Q: What does r²SCAN give for GaAlIr2Fe2Ti2 (#115) (2/2 SL)?
A: The ΔHf is -0.72 eV/atom.

Task: estimate the vdW-DF-cx result for Nb2CaSrO6 (#123) (1/1 SL).
Answer: average DOS within approximately ±0.4 eV of the Fermi level 0.249 states/eV per atom

Q: What does LDA give for Hf4C (#221)?
A: The cell volume per atom is 17.9 A^3/atom.

Task: estimate the r²SCAN result for Ti2Hf2Te3Se3 (#2) (2/2 SL).
Answer: average DOS within approximately ±0.4 eV of the Fermi level 0.504 states/eV per atom, spin polarization P close to the Fermi level 21.88 % and largest local spin magnetic moment μ_spin 0.737 μB

Q: What does LDA give for GaOs4 (#87)?
A: The average DOS within approximately ±0.4 eV of the Fermi level is 0.974 states/eV per atom.

Q: What does HSE06 give for YNi2SiGe (P4/nmm) (1 + 1 superlattice)?
A: The calculated Eg is 0.00 eV.

Task: estimate the HSE06 result for AlPdNi (#127) (1/1 SL).
Answer: cell volume per atom 13.5 A^3/atom

Q: What does MS-PBEl give for YLaAs2Te2 (#11) (2/2 SL)?
A: The cell volume per atom is 27.2 A^3/atom.

Task: estimate the PBEsol result for Al2TiCd (#123).
Answer: Debye temperature ΘD from the average sound velocity 465.2 K

Q: What does r²SCAN give for Co2Ti4ScY (#6) (1/1 SL)?
A: The ΔHf is -0.09 eV/atom.

Q: What does r²SCAN give for ordered Sn3Te0.5Se0.5 (#47) (1/1 SL) (remark: doubtful)?
A: The average DOS within approximately ±0.4 eV of the Fermi level is 0.409 states/eV per atom.

Q: What does SCAN+rVV10 give for In2RhY (#63) (remark: doubtful: it includes the strain energy of another functional's geometry)?
A: The ΔHf is -0.79 eV/atom.

Q: What does PBEsol give for NiPt2PdSiGe (#156) (4/4 SL)?
A: The cell volume per atom is 14.4 A^3/atom.

Q: What does mBEEF give for WTaN (#129)?
A: The calculated Eg is 0.00 eV.

Task: estimate the r²SCAN result for zinc molybdate (#13).
Answer: cell volume per atom 10.9 A^3/atom
Experimentally, ZnMoO4 (P-1) has a volume of 14.27 Å³/atom (diffraction).

Task: estimate the rev-vdW-DF2 result for ReTe2 (P63/mmc).
Answer: average DOS within approximately ±0.4 eV of the Fermi level 0.810 states/eV per atom

Q: What does PET-MAD-S 1.6 (machine-learned potential) give for BiHfSb (#129) (1/1 SL)?
A: The Voigt–Reuss–Hill shear modulus is 32.63 GPa, the polycrystalline Young's modulus (Hill) is 86.61 GPa, the elastic stiffness c11 is 118.1 GPa, the elastic stiffness c12 is 90.83 GPa, the elastic stiffness c13 is 44.49 GPa and the elastic stiffness c33 is 156.5 GPa.

Task: estimate the PBEsol result for AuPt8NiRu2 (#25) (1/1 SL).
Answer: average bond length from Au to its 12 closest atoms 2.807 Å

Q: What does PBEsol give for BiSnTl (#156)?
A: The bulk modulus B is 46 GPa.

Task: estimate the rVV10 result for L12 SnPt3 (#221).
Answer: average DOS within approximately ±0.4 eV of the Fermi level 0.345 states/eV per atom

Q: What does HSE06 give for MgCa2Ba (#99)?
A: The elastic stiffness c33 is 17.55 GPa, the elastic stiffness c44 is 12.40 GPa, the Poisson's ratio from the Hill-averaged bulk and shear moduli is 0.303, the aggregate compressional wave velocity VP is 3.317 km s⁻¹, the S-wave velocity of the polycrystalline material is 1.765 km s⁻¹ and the Debye temperature ΘD from the average sound velocity is 167.3 K.

Task: estimate the HSEsol result for a 2D sheet of gallium selenide.
Answer: calculated direct band gap 2.771 eV

Q: What does r²SCAN give for WMoSiGe3 (#8) (2/2 SL)?
A: The average bond length from W to its 10 closest atoms is 2.687 Å and the average bond length from Mo to its 10 closest atoms is 2.685 Å.

Q: What does LDA give for Cu3Ag3Sn2 (Pmm2) (1 + 1 superlattice)?
A: The average DOS within approximately ±0.4 eV of the Fermi level is 0.267 states/eV per atom.